WMoN₂ [P3m1], +1% [112̄0] uniaxial strain / GGA-PBE / volume 11.9 Å^3/atom
ReSSe [P3̄m1], (0001) in-plane biaxial strain of +2%, no out-of-plane cell relaxation / PBE+D3(BJ) (remark: doubtful) / energy difference ΔE with respect to the unstrained lattice 6.432 meV per atom
HfTi₃Si₈ [Amm2] / GGA-PBE / density of electronic states g(E) within roughly 0.4 eV on either side of the Fermi level 0.278 states/eV per atom
Cs₂PbZnBr₆ [I4/m] / GGA-PBE / a-axis length 7.976 angstrom / unit cell dimension c 11.42 angstrom / density 4.652 g/cm^3 / mean nearest-neighbour (NN) spacing 2.930 angstrom
AlB₃N₂P₂ [P3m1] / LDA (remark: doubtful: it includes the strain energy of another functional's geometry) / formation energy from the elements -0.23 eV/atom
WMoO₆, ultrathin sheet / HSE06@PBE / calculated energy band gap 3.10 eV
NaSb [Fm-3m] / GGA-PBEsol / formation energy from the elements 0.27 eV/atom; vs measured: NaSb (P21/c): formation enthalpy -62.75 kJ/mol (298.15 K, National Bureau of Standards selected value)
NaCl-type indium phosphide / GGA-PBEsol / bulk modulus 86 GPa; vs measured: bulk modulus 130 GPa (6-coordinate, high-pressure phase)
CsTlF₃ [Fm3̄m], +1% biaxial strain parallel to (001) / PET-MAD-S 1.6 (machine-learned potential) / volume 22.2 Å^3/atom
PdAu3 [I4/mmm], -1.5% uniaxial strain along [001] / EAM (force field) / volume 16.4 Å^3/atom
LaHg₂ [P6/mmm], (0001) in-plane biaxial strain of -3%, no out-of-plane cell relaxation / GGA-PBEsol / softest optical mode frequency at q = 0 (negative if unstable) 50.02 cm⁻¹
In2AlP2As [P3m1] / r²SCAN / G_Hill 36.45 GPa / aggregate Young's modulus Y (VRH) 93.28 GPa / stiffness matrix element C11 125.6 GPa / stiffness matrix element C12 45.48 GPa / stiffness matrix element C13 38.30 GPa
double perovskite Ba₂YBiO₆ / PET-OMAD-S (machine-learned potential) (remark: without LO-TO splitting) / maximum zone-center phonon frequency (no LO-TO splitting) 695 cm⁻¹
Cd5Se4Te [I-4m2] / LDA / calculated energy band gap 0.44 eV; vs measured: CdSe0.8Te0.2 (alloy, P63mc): band gap 1.56 eV (film, optical absorption)
stishovite (silica) [P4₂/mnm], +4.5% [110] uniaxial strain / LDA (VWN) / calculated energy band gap 4.93 eV; vs measured: unstrained SiO2 (P42/mnm): optical gap 8.75 eV (single crystal, 290 K, optical absorption threshold)
PtS2 [P-3m1] / PET-MAD-S 1.6+D3(BJ) (machine-learned potential) (remark: doubtful: it relaxed to a cell whose proportions differ from the given one's by over 8%) / softest optical mode frequency at q = 0 (negative if unstable) 304.1 cm⁻¹